We ran HISS on the (010) surface of Cu2CdSiS3Se (space group Cm) (15.5 Å film) and found that its computed band gap is 2.90 eV.

We ran DFT-HSE06 on Sc6Ru5 (space group Immm) and found that its computed band gap is 0.00 eV.

We ran HISS on the Cr2Mn (10-11) surface (space group No. 164) (9.9 Å thin film) and found that its computed band gap is 0.00 eV.

When the Au2Nb (11-20) surface (space group No. 191) (6.9 Å thin film) is calculated with HISS, the computed band gap is 0.00 eV.

We ran DFT-HSE06 on AlBaInTe4 (space group No. 125) and found that its computed band gap is 1.67 eV.

We ran PBEsol+DMFT on Co5Fe2Ni4Pt (space group No. 2) and found that its computed band gap is 0.00 eV.

When the N4NbZr4 (100) surface (space group No. 87) (7.1 Å thin film) is calculated with HSEsol, the computed band gap is 0.00 eV.

We ran DFT-HSE06 on Hg3Se2Te2Zn (space group No. 160) and found that its computed band gap is 0.00 eV.

We ran DFT-HSE06 on the (110) surface of RbSnCl2I (space group P21/m) (9.2 Å film) and found that its computed band gap is 4.07 eV.

When OSc2 (space group No. 141) is calculated with HSE12s, the computed band gap is 0.00 eV.

We ran HSE12s on the Ag7Au2 (10-10) surface (space group No. 189) (13.7 Å thin film) and found that its computed band gap is 0.00 eV.

We ran HISS on ZrNiBi (space group F-43m) and found that its computed band gap is 0.00 eV.

We ran DFT-HSE06 on CuSTeY (space group No. 14) and found that its computed band gap is 1.18 eV.

We ran evGW@r2SCAN on ordered GeSe0.25Te0.75 (space group No. 6) (remark: doubtful) and found that its computed band gap is 0.18 eV.

When the Mo3Sb2V3 (10-10) surface (space group No. 155) (10.1 Å thin film) is calculated with v2-sregTM, the computed band gap is 0.00 eV.

In the lab, bulk B2Ru (orthorhombic layered, puckered boron honeycomb, Pmmn) shows a band gap of 0 eV (metallic, no gap). We ran DFT-PBEsol on the orthorhombic B2Ru (100) surface (14.3 Å thin film) and found that its computed band gap is 0.00 eV.

Measurements on bulk B12Ho (Fm-3m) find a band gap of 0 eV (metallic, no gap). We ran PBEsol+U on the B12Ho (001) surface (space group No. 225) (7.4 Å thin film) and found that its computed band gap is 0.00 eV.

When CaPd4Sn2 (space group I4/mcm) is calculated with DFT-PBEsol, the computed band gap is 0.00 eV.

When the Pd3Te2 (100) surface (space group No. 63) (7.8 Å thin film) is calculated with BEEF-vdW, the computed band gap is 0.00 eV.

When the FeH3Na (11-20) surface (space group No. 194) (10.0 Å thin film) is calculated with DFT-HSE06 (remark: doubtful: the run may have ended in a false, metastable or unconverged electronic or spin state), the computed band gap is 0.00 eV.

We ran AM05 on Cu3Al3SiSe8 (space group P-4) and found that its computed band gap is 1.37 eV.

We ran HISS on the RhV (100) surface (space group No. 65) (14.4 Å thin film) and found that its computed band gap is 0.00 eV.

When CsPbInBr6 (space group P312) is calculated with DD-PBE0, the computed band gap is 4.59 eV.

We ran DFT-HSE06 on the Ag3AsS4 (100) surface (space group No. 121) (14.1 Å thin film) and found that its computed band gap is 1.94 eV.

We ran DFT-HSE06 on the CaScSe2 (10-10) surface (space group No. 166) (3.4 Å thin film) and found that its computed band gap is 0.00 eV.

Experimentally, Cu2GeSe4Zn (I-4) has a band gap of 1.38 eV (powder, diffuse reflectance). When kesterite-type Cu2GeSe4Zn is calculated with DFT-HSE06, the computed band gap is 1.08 eV.

When the (11-20) surface of KAsF6 (space group R-3m) (15.0 Å film) is calculated with mTASK, the computed band gap is 8.32 eV.

We ran DFT-PBEsol on AlGaGeLaPd (space group No. 5) (remark: doubtful: it relaxed to a cell whose proportions differ from the given one's by over 8%) and found that its computed band gap is 0.00 eV.

When the AuLa8Zn2 (110) surface (space group No. 12) (10.0 Å thin film) is calculated with DFT-HSE06, the computed band gap is 0.00 eV.

We ran DFT-HSE06 on the AgCa5Pd4 (110) surface (space group No. 123) (5.0 Å thin film) and found that its computed band gap is 0.00 eV.

We ran MVS on the AlCa2Rh (11-20) surface (space group No. 160) (4.2 Å thin film) and found that its computed band gap is 0.00 eV.

When AsLa2Ni2P (space group No. 187) is calculated with DFT-HSE06, the computed band gap is 0.00 eV.